DFT results

## AlI3 in P21/c
HSE06 results
average volume per atom: 53.0 A^3/atom
lab value: volume = 41.17 Å³/atom (diffraction)

## CdP4 in P21/c
PBE0 results
average volume per atom: 20.6 A^3/atom
lab value: volume = 20.67 Å³/atom (diffraction)

## BiCu3S3 in P212121
BLYP results
average volume per atom: 22.6 A^3/atom
lab value: volume = 19.26 Å³/atom (diffraction)

## NbInSr2O6 in P21/c
B3LYP results
average volume per atom: 13.7 A^3/atom
lab value: volume = 13.36 Å³/atom (diffraction)

## ZrB12 in Fm-3m
r2SCAN0 results
average volume per atom: 7.7 A^3/atom
lab value: volume = 7.82 Å³/atom (293 K, diffraction)

## rock salt RbH
PBE0 results
average volume per atom: 27.2 A^3/atom
lab value: volume = 27.35 Å³/atom (298 K, diffraction)

## Ta2Rb3AsS11 in Cc
HSE06 results
average volume per atom: 28.1 A^3/atom
lab value: volume = 25.67 Å³/atom (100 K, diffraction)

## MnPS3 in C2/m
r2SCAN results
average volume per atom: 21.5 A^3/atom